First-principles data

| Formula | Symmetry | System | Method | Remark | Result | measured |
|---|---|---|---|---|---|---|
| WO3 | P4/nmm | -0.5% biaxial strain in the (100) plane | GGA-PBEsol | doubtful | harmonic average of the effective mass of holes over crystal directions 1.654 m0 | - |
| Pb2HfTiO6 | P4mm | - | GGA-PBEsol | - | harmonic average of the effective mass of holes over crystal directions 0.512 m0; Hill shear modulus 50.65 GPa; polycrystalline Young's modulus (Hill) 134.5 GPa; ΔE relative to Imm2 -6.74 meV/atom; isotropic Poisson ratio (VRH) 0.328 | - |
| Cl1 Cu3 S3 Te1 | R3m, rhombohedral | -2.4% biaxial strain parallel to (10-10) | LAK | doubtful | harmonic average of the effective mass of holes over crystal directions 0.810 m0 | - |
| huntite-type GdGa3B4O12 | - | - | GGA-PBE | - | volume per atom 10 Å^3/atom | - |
| CaC2-type barium dioxide | - | +1.5% uniaxial strain parallel to [110] | HSE06@PBE | - | theoretical lowest direct bandgap 3.860 eV | - |
| YSbI6 | R3 | - | PET-MAD-S 1.6+D3(BJ) (machine-learned potential) | - | elastic modulus C44 4.55 GPa; isotropic Poisson ratio (VRH) 0.249 | - |
| β-FeB | Pnma | +2% biaxial strain in the (001) plane | RPBE | - | N(E) within ~0.2 eV of EF 0.784 states/eV per atom; spin polarization around the Fermi energy -66.03 %; maximum local spin moment 1.293 μ_B | unstrained FeB (Pnma): ordered moment 1.1 μB (for Fe, 4 K, magnetisation) |
| laurite (ruthenium(IV) sulfide) | - | - | GGA-PBEsol | - | effective mass of electrons 0.34 m0 | - |
| Cl1 O3 Rb1 | R3m, rhombohedral | - | PBE0 | - | theoretical bandgap energy 7.8 eV | - |
| Fe9 Pt1 Sn2 | Cmmm, orthorhombic | - | GGA-PBEsol | - | magnetic moment 1.8 μB/atom | - |
| Ta3Ir2Co6Al | Cm | - | vdW-DF-C09 | - | ΔEf -0.3 eV per atom | - |
| In2 Ni1 O6 Sn1 | P-6m2, hexagonal | under biaxial strain of +3.6% in the (0001) plane, other dimensions fixed | GGA-PBEsol | - | N(E) within ~0.2 eV of EF 0.156 states/eV per atom; half-trace of the in-plane stress tensor (compression negative) 11.18 GPa | - |
| Mg2SnO4 | Pbam | - | r2SCAN meta-GGA | - | theoretical lowest direct bandgap 3.744 eV | - |
| C1 Nb2 Si1 | P4/mmm, tetragonal | - | PET-OMAD-S (machine-learned potential) | - | lowest optical-branch frequency at the BZ center (negative for an imaginary mode) -129.1 1/cm | - |
| L10 iron palladium | - | - | r2SCAN meta-GGA | - | N(E) within ~0.2 eV of EF 0.608 states/eV per atom; spin polarization around the Fermi energy -59.08 %; maximum local spin moment 3.268 μ_B; total energy with respect to the CuPt structure type -90.71 meV/atom | ordered moment 3.01 μB (for Fe, extrapolated from room temperature to 0 K, by neutron diffraction) |
| SnGeSi2O8 | Pm | +2.4% uniaxial strain along [001] | GGA-PBEsol | - | theoretical bandgap energy 2.2 eV | - |